| Compound | Symmetry | System | Theory | Remark | Result | measured |
|---|---|---|---|---|---|---|
| (100)-oriented rutile SnO2 surface | P42/mnm | 12.1 Å film | DFT-LDA | - | conduction band minimum below the vacuum level 7.44 eV | SnO2 (P42/mnm): electron affinity = 5 eV |
| SiGe | P1 | neutral Ge-on-Si antisite (site 1 of 5), 30-atom cell, Si-rich | DFT (PBEsol) | - | formation energy E_f -0.02 eV | - |
| (110)-oriented La1 Th3 Zn2 surface | Fmm2 | 9.7 Å film | r2SCAN meta-GGA | - | DOS within ~0.2 eV of EF 1.108 states/eV per atom | - |
| Se1 Zn1 | - | (110) thin film, about 8 Å thick, with Te for the outermost Se | DFT (PBEsol) | - | conduction band minimum below the vacuum level 3.39 eV | - |
| RhPtO4 | P3m1 | N substituting for O (site 2 of 4), 1 in 16 | SevenNet-l3i5 (machine-learned potential) | doubtful: it includes the strain energy of another functional's geometry | substitution energy E_sub 2.97 eV | - |
| Mg3 Se1 Te2 | C2/m | - | PET-OMat-S (machine-learned potential) | - | heat of formation -0.93 eV atom⁻¹ | - |
| GaAlN2 | Cm | (010) surface, 6.3 Å film | r2SCAN meta-GGA | - | valence band maximum below the vacuum level 6.11 eV | - |
| In1 N4 Sc3 | P21/m | - | B3LYP | - | calculated bandgap energy 2.38 eV | - |
| HgZnSeTe | P3m1 | neutral Se vacancy, 36-atom cell | HSEsol | - | calculated maximum gap around the Fermi energy 1.017 eV; calculated occupied-unoccupied gap 1.017 eV | - |
| Ga1 Zr2 | I4/mcm | - | DFT (PBEsol) | - | heat of formation -0.51 eV atom⁻¹ | formation enthalpy = -160 kJ/mol (give or take 0.022, by direct synthesis calorimetry) |
| (110)-oriented zinc-blende BP surface | - | 11.3 Å film | rSCAN | - | valence band maximum below the vacuum level 5.81 eV | - |
| (001)-oriented C49 HfGe2 surface | - | 5.6 Å film | vdW-DF | doubtful: it includes the strain energy of another functional's geometry | surface energy γ 1.05 J/m2 | - |
| C1 Si3 | P-1 | oxygen dopant on a carbon site (O_C), 1 in 8 | GFN1-xTB (tight binding) | - | DOS within ~0.4 eV of EF 0.140 states/eV per atom | - |
| (11-20)-oriented C1 Ge1 Si2 surface | R3m | 10.1 Å film | r2SCAN meta-GGA | doubtful: the cells may differ in a second way, such as a distortion that only some of them made, so their differences needn't come from the stated change | surface energy γ 0.57 J/m2 | - |
| Al2 As3 Ga2 P1 | Fmm2 | - | GFN1-xTB (tight binding) | - | volume per atom 22.5 A^3/atom | - |
| TiWO4 | P-421m | - | DFT (PBE) | - | heat of formation -2.40 eV atom⁻¹ | - |
| B4 Co1 Cr3 Fe1 Mo1 | Pm | - | DFT (PBE) | - | DOS within ~0.4 eV of EF 0.839 states/eV per atom; spin polarization around the Fermi energy -2.82 %; largest local magnetic moment (spin contribution) 1.652 μ_B; energy of mixing ΔE_mix (reference states: Mo4FeCoB4 and Cr4FeCoB4, both in space group P4/m) 18.73 meV per atom | - |
| (10-10)-oriented Ba3 Bi1 N1 surface | P63/mmc | 20.2 Å film | AM05 | - | conduction band minimum below the vacuum level 1.71 eV | - |
| B19 TiPd | Pmma | - | SevenNet-l3i5 (machine-learned potential) | - | volume per atom 15.8 A^3/atom | TiPd (Pm-3m): volume = 16.08 Å³/atom (diffraction) |
| orthorhombic PdSi | - | gold dopant on a palladium site (Au_Pd), 1 in 16 | DFT (PBEsol) | - | lattice parameter along the a axis 5.587 angstrom; lattice constant b 3.450 angstrom; lattice parameter c 6.091 angstrom; ⟨d⟩ from the doped site to its 10 NNs 2.698 angstrom; atomic volume change ΔΩ/Ω0 0.924 % | - |
| (100)-oriented Ge1 Si1 Ta1 Ti1 surface | Pmn21 | 3.5 Å film | revPBE | - | electron work function 3.92 eV | - |
| Mo1 Se8 Ta1 W2 | Pmm2 | - | PBE+D3(BJ) | - | lattice parameter along the a axis 3.318 angstrom; lattice constant b 12.66 angstrom; lattice parameter c 5.752 angstrom | - |
| S1 Se1 Ta1 | R3m | isolated sheet, 2 layers | PBE+D3(BJ) | - | cleaving energy 0.58 J/m2 | - |
| Sr2OS | R-3m | - | DFT (PBEsol) | - | lattice parameter along the a axis 3.906 angstrom; lattice parameter c 19.45 angstrom; theoretical density 4.330 g cm⁻³; average nearest-neighbor distance 2.721 angstrom; minimum interatomic distance 2.661 angstrom | - |